Computed values

| Crystal | Symmetry | Method | Remark | Volume per atom [Å^3/atom] | experiment |
|---|---|---|---|---|---|
| Ca4SnGeTe6 | C2/m | PBEsol | - | 30.5 | - |
| cubic Cs2TlMnCl6 | Fm-3m | PET-OMat-S (machine-learned potential) | - | 32.0 | - |
| monoclinic ZrTe2 | C2/m | PET-MAD-S 1.6 (machine-learned potential) | - | 27.5 | - |
| Cu2CdGeSeTe3 | Cm | HSE06 | - | 27.4 | - |
| tetragonal ThPd2Ge2 | I4/mmm | PBEsol | - | 18.5 | - |
| monoclinic ordered Zr0.5Hf0.5S1.5Te0.5 | Cm | r2SCAN+D3(BJ) | - | 25.0 | - |
| rhombohedral BaPdCuGa | R3m | r2SCAN | - | 23.4 | - |
| V7Ir | Im-3m | HSE06 | - | 13.0 | - |
| orthorhombic Fr2Se3 | Cmc21 | PBEsol | - | 37.6 | - |
| orthorhombic Rb2PdBrCl2I | Amm2 | r2SCAN | - | 35.9 | - |
| tetragonal MnFe2F8 | I-42m | r2SCAN | not the ground state | 11.5 | - |
| orthorhombic CsSr2BiO5 | Immm | MACE-MPA-0 (machine-learned potential) | - | 18.3 | - |
| rhombohedral CaSnN2 | R-3m | vdW-DF | - | 14.1 | - |
| Fe9Al7In5 | P1 | r2SCAN | - | 15.4 | - |
| V2CrRh5 | Amm2 | r2SCAN | not the ground state | 13.4 | - |
| tetragonal ordered Hf0.25Ti0.75In0.5Al0.5 | I4mm | PET-OMAD-S (machine-learned potential) | - | 17.7 | - |
| tetragonal MnCo2Ni | P4/mmm | r2SCAN | doubtful: it relaxed to a cell whose proportions differ from the given one's by over 8% | 11.5 | - |
| orthorhombic TaRhP | Pnma | PBEsol | - | 13.9 | - |
| orthorhombic Sc3As2S | Immm | PET-MAD-S 1.6 (machine-learned potential) | - | 19.6 | - |
| orthorhombic Sr2Ni3RuGe4 | C222 | HSEsol | - | 17.5 | - |
| cubic Ca6AlFeO2 | Fm-3m | LDA | doubtful | 20.5 | - |
| ZrGeO4 | I41/a | HSE06 | - | 10.4 | volume 10.41 Å³/atom (diffraction) |
| tetragonal Sc4Sn2N | I4/mmm | PBEsol | - | 19.9 | - |
| Zr3Ti2S10 | C2/m | rVV10 | - | 21.8 | - |